In experiments on PbS (Fm-3m), the highest zone-centre phonon is 65 cm⁻¹ (at 300 K). PbS [P63mc] was studied in DFT-LDA (remark: without LO-TO splitting), where its highest-frequency Γ mode without LO–TO splitting equals 246 cm-1.
Within GFN1-xTB (tight binding), CuPt-ordered GaP0.5As0.5 (remark: without LO-TO splitting) is found to have a highest-frequency Γ mode without LO–TO splitting of 303 cm-1.
Na6PBi [P-6m2] was studied in SevenNet-0 (machine-learned potential) (remark: without LO-TO splitting), where its highest-frequency Γ mode without LO–TO splitting equals 189 cm-1.
Within GGA-PBE, Y2O2Se [P-3m1] (+1% uniaxial strain along [0001]) (remark: without LO-TO splitting) is found to have a highest-frequency Γ mode without LO–TO splitting of 441 cm-1.
Within GGA-PBEsol, ordered PbSe0.5Te0.5 [R3m] (remark: without LO-TO splitting) is found to have a highest-frequency Γ mode without LO–TO splitting of 152 cm-1.
TiAl (titanium aluminide) [P-6m2] ((0001) in-plane biaxial strain of +1%) was studied in DFT-LDA (remark: without LO-TO splitting), where its highest-frequency Γ mode without LO–TO splitting equals 350 cm-1.
In the lab, Al4C3 (R-3m) shows a highest zone-centre phonon of 864 cm⁻¹ (the highest of six Raman-active modes, at room temperature, by Raman spectroscopy, on a powder). Within GGA-PBEsol, rhombohedral aluminium carbide ((0001) in-plane biaxial strain of +1.5%) (remark: without LO-TO splitting) is found to have a highest-frequency Γ mode without LO–TO splitting of 860 cm-1.
CsCl-type RuSc (uniaxially strained by +3% along [110], zero transverse strain) was studied in GGA-PBE (remark: without LO-TO splitting), where its highest-frequency Γ mode without LO–TO splitting equals 203 cm-1.
As measured, Si0.5Ge0.5 (diamond-type random alloy, Fd-3m) has a highest zone-centre phonon of 490 cm⁻¹ (film, 300 K, Raman scattering). SiGe [Pmm2] (+3% biaxial strain in the (001) plane, other dimensions held) was studied in DFT-LDA (remark: without LO-TO splitting), where its highest-frequency Γ mode without LO–TO splitting equals 444 cm-1.
SrHfS3 (strontium hafnium sulfide) [Pm-3m] was studied in GGA-PBEsol (remark: without LO-TO splitting), where its highest-frequency Γ mode without LO–TO splitting equals 365 cm-1.
Within SevenNet-0 (machine-learned potential), MgZr2O5 (magnesium zirconium oxide) [Cmcm] (remark: without LO-TO splitting) is found to have a highest-frequency Γ mode without LO–TO splitting of 678 cm-1.
In experiments on ZnGeN2 (Pna21), the highest zone-centre phonon is 785.9 cm⁻¹ (single crystal, polarized micro-Raman). Within GGA-PBEsol, ZnGeN2 (zinc germanium nitride) [R-3m] (remark: without LO-TO splitting) is found to have a highest-frequency Γ mode without LO–TO splitting of 626 cm-1.